Computed values

| formula | symmetry | case | experiment | method | remark | heat of formation [eV per atom] |
|---|---|---|---|---|---|---|
| Sc₅IrIn₄ | P4/mmm | - | - | DFT (r2SCAN) | - | -0.67 |
| Al4SeS3 | Cm | - | - | r²SCAN+D3(BJ) | doubtful: it includes the strain energy of another functional's geometry | -0.99 |
| NiPdIn₂ | Pmmm | chemically ordered, Pmmm | - | hybrid DFT (HSE06) | doubtful: it includes the strain energy of another functional's geometry | -0.45 |
| NaYPo₂ | R3̄m | - | - | DFT (PBEsol) | - | -1.05 |
| Li₂RaPbSe₄ | I4̄2m | - | - | PET-MAD-S 1.6 (machine-learned potential) | - | -1.19 |
| Cd2GeSe4 | P1 | - | - | DFT (PBEsol) | doubtful: it relaxed to a cell whose proportions differ from the given one's by over 8% | -0.35 |
| Mg2Pb3S3Se2 | Imm2 | - | - | PET-OMat-S (machine-learned potential) | - | -0.79 |
| δ-Al₃Ni₂ | - | - | formation enthalpy -282.4 kJ/mol (hexagonal, 298 K) | mBEEF | doubtful: it includes the strain energy of another functional's geometry | -0.70 |
| MnCdNi₂ | I4/mmm | - | - | DFT (r2SCAN) | - | -0.04 |
| dicobalt nitride | Pnnm | - | - | MS0 | doubtful: it relaxed to a cell whose proportions differ from the given one's by over 8% | 0.25 |
| LiIBr2 | R-3m | - | - | PBEsol+D3 | - | -1.32 |
| C7H6IN3O4S2 | P1 | - | - | DFT-LDA | doubtful: it includes the strain energy of another functional's geometry | -0.44 |
| Ta₃Co₂ | I4/mmm | - | - | hybrid DFT (HSE06) | doubtful: it includes the strain energy of another functional's geometry | 0.24 |
| Sr₃Sb₂O₄Te₂ | R3̄m | - | - | HSE06+D3(BJ) | doubtful: it includes the strain energy of another functional's geometry | -1.65 |
| Cu₆Sn | R3̄m | - | - | hybrid DFT (HSE06) | doubtful: it includes the strain energy of another functional's geometry | 0.01 |
| mercury selenide | I4/mmm | - | HgSe (F-43m): formation enthalpy -46 kJ/mol, or -0.24 eV/atom (298 K, thermochemical tables) | DFT (r2SCAN) | doubtful: it relaxed to a cell whose proportions differ from the given one's by over 8% | -0.02 |
| Ir2Pt3 | R-3m | - | - | PET-OMat-S (machine-learned potential) | - | 0.01 |
| Ta4Ir5Sb5 | I-4 | - | - | DFT (PBEsol) | - | -0.45 |
| PtNb2Se6 | C2/m | - | - | r²SCAN+D3(BJ) | - | -0.74 |
| Y₅Ti₃N₈ | R3̄m | ordered C2/m structure with 50% unlike-atom pairs | - | TM | doubtful: it includes the strain energy of another functional's geometry | -1.72 |
| La₂Al₂Ge | Cmcm | - | - | DFT (r2SCAN) | - | -0.73 |
| NiAlSn | F4̄3m | - | - | MACE-MPA-0 (machine-learned potential) | - | -0.34 |
| NiB₄ | R3̄m | - | - | PET-OMat-S (machine-learned potential) | - | 0.01 |
| Ca2Al2Se3Te2 | P-3m1 | - | - | PBEsol+D3(BJ) | doubtful: it includes the strain energy of another functional's geometry | -1.14 |
| Ti3Rh | Cmcm | - | - | DFT (PBEsol) | - | -0.45 |
| HfWS₂Se₂ | P3̄m1 | - | - | hybrid DFT (HSE06) | doubtful: it includes the strain energy of another functional's geometry | -0.95 |
| magnesium orthovanadate | Cmce | - | - | DFT (PBEsol) | - | -2.69 |
| Y₈Pd | P6̄2m | - | - | SevenNet-l3i5 (machine-learned potential) | - | -0.19 |
| CuSn₆Sb₂ | P6̄2m | - | - | SG4 | - | -0.04 |
| VCrGaC | P3m1 | P3m1 order with 17% unlike pairs | - | DFT (r2SCAN) | - | -0.31 |
| CdSnBi₂ | Fm3̄m | - | - | hybrid DFT (HSE06) | doubtful: it includes the strain energy of another functional's geometry | 0.14 |
| LaNaSeSO₈ | P3m1 | - | - | DFT (PBEsol) | - | -1.83 |